When Sr2RuSnO6 (space group I4/m) (+1.5% uniaxial strain along [110]) is calculated with GGA-PBEsol, the lattice constant c is 8.085 angstrom, the density is 6.388 g/cm^3, the avg. NN distance r_NN is 2.109 angstrom, the shortest bond length from Sn to its first coordination sphere is 2.045 angstrom, the maximum distance from Sn to its first-shell neighbors is 2.076 angstrom and the mean lateral strain ε_lat is -0.373 %.

When moschelite (HgI) is calculated with r2SCAN+D3(BJ), the hole conductivity effective mass (directional harmonic mean) is 0.587 mₑ.

We ran optB88-vdW on orthorhombic AuNi9In2 (space group Cmmm) (at p = 6 GPa) and found that its magnetic moment per atom is 0.21 μ_B/atom.

We ran PET-OMAD-S (machine-learned potential) on ilmenite-type KSbO3 and found that its mean atomic volume is 15.5 Å^3/atom. Experimentally, it has a volume of 15.11 Å³/atom (diffraction).

When Pb2SnS2Te (space group Immm) (-4.5% biaxial strain in the (001) plane) is calculated with GGA-PBEsol, the a-axis length is 4.055 angstrom, the lattice parameter b is 5.776 angstrom, the lattice constant c is 13.26 angstrom, the density is 7.752 g/cm^3, the avg. NN distance r_NN is 2.883 angstrom and the shortest bond length from Sn to its first coordination sphere is 2.858 angstrom.

When trigonal HfW2MoN4 (space group P-3m1) is calculated with PET-MAD-S 1.6 (machine-learned potential), the mean atomic volume is 10.4 Å^3/atom.

When rhombohedral CdZnS2 (space group R3m) is calculated with PET-OMat-S (machine-learned potential), the wavenumber of the lowest-lying optical phonon at the Brillouin zone centre (negative if imaginary) is 55.15 cm-1.

We ran LDA (VWN) on zinc-blende AlSb and found that its calculated minimum direct band gap is 1.101 eV. Experimentally, AlSb (F-43m) has a smallest direct gap of 2.2 eV (Gamma-point gap).